SnNaF3 in Pnma, #62; r2SCAN meta-GGA; volume 15.5 Å³/atom
SbOCl in I41/a, #88; r2SCAN+rVV10; volume 31.2 Å³/atom; vs measured: SbOCl (P21/c): volume 22.66 Å³/atom (diffraction)
Pa2ThAgN5 in R3m, #160; r2SCAN meta-GGA; volume 16.4 Å³/atom
Ni3K2TeO8 in P21/c, #14; r2SCAN+U; volume 13.8 Å³/atom
AlWSi in P3112, #151; r2SCAN meta-GGA; volume 14.2 Å³/atom
PtFe2MgO6 in R3, #146; r2SCAN+U; volume 10.5 Å³/atom
ordered In0.05Ga0.9Al0.05N in Pmm2, #25; r2SCAN meta-GGA; volume 11.5 Å³/atom
ordered Sr0.5Ca0.5SnO3 in R-3, #148; HSE06 hybrid DFT; volume 14.0 Å³/atom
Al2Re in I4/mmm, #139; r2SCAN meta-GGA; volume 14.4 Å³/atom
V2WC3 in P63/mmc; r2SCAN meta-GGA; volume 9.5 Å³/atom
Hf6Sr2BaN9 in P-3m1, #164; r2SCAN meta-GGA; volume 13.6 Å³/atom
Mg5Ca3LiP5S in P3m1, #156; HSE06 hybrid DFT; volume 21.1 Å³/atom
Nb3ScSe6 in P6322, #182; r2SCAN+rVV10; volume 21.2 Å³/atom
NbSI2 in C2, #5; r2SCAN+D4; volume 32.2 Å³/atom
DyCu2Al3 in P6/mmm; r2SCAN meta-GGA; volume 16.3 Å³/atom
rocksalt ScAs; revTPSS; volume 20.2 Å³/atom; vs measured: volume 20.39 Å³/atom (diffraction)
ZnHgCuAgBr6 in C2, #5; r2SCANh; volume 30.1 Å³/atom
rhombohedral As2Te3; optB86b-vdW; volume 28.1 Å³/atom; vs measured: As2Te3 (C2/m): volume 28.45 Å³/atom (diffraction)
ThCr2Si2-type Co2LaSi2; r2SCAN meta-GGA; volume 16.2 Å³/atom; vs measured: volume 16.27 Å³/atom (diffraction)
V11Ti2Ga11O48 in P1, #1; r2SCAN meta-GGA; volume 9.8 Å³/atom
Ni2CoSi6 in Cmcm, #63; DFT (PBEsol); volume 12.7 Å³/atom
Ga26O3N21 in Pm, #6; r2SCAN meta-GGA; volume 12.0 Å³/atom
Y2SrTe3 in Immm, #71; r2SCAN+rVV10; volume 31.1 Å³/atom
Al2CsBr6F in Pa-3, #205; r2SCAN meta-GGA; volume 36.5 Å³/atom
TaK2SbO6 in R3, #146; r2SCAN meta-GGA; volume 15.4 Å³/atom
LiCa2Mg3 in R-3m; r2SCAN meta-GGA; volume 28.0 Å³/atom
Re2TaB in Cmcm, #63; r2SCAN meta-GGA; volume 13.1 Å³/atom
SnMnCa in P4/nmm, #129; r2SCAN meta-GGA; volume 25.1 Å³/atom; vs measured: volume 25.16 Å³/atom (diffraction)
Sn23Hg4 in I-43m, #217; r2SCAN+rVV10; volume 32.4 Å³/atom
B5PS in P63mc, #186; r2SCAN meta-GGA; volume 10.6 Å³/atom
Ti7AlN8 in P4/mmm, #123; r2SCAN meta-GGA; volume 9.4 Å³/atom
Sr4V4O11 in Pm; r2SCAN+U; volume 12.4 Å³/atom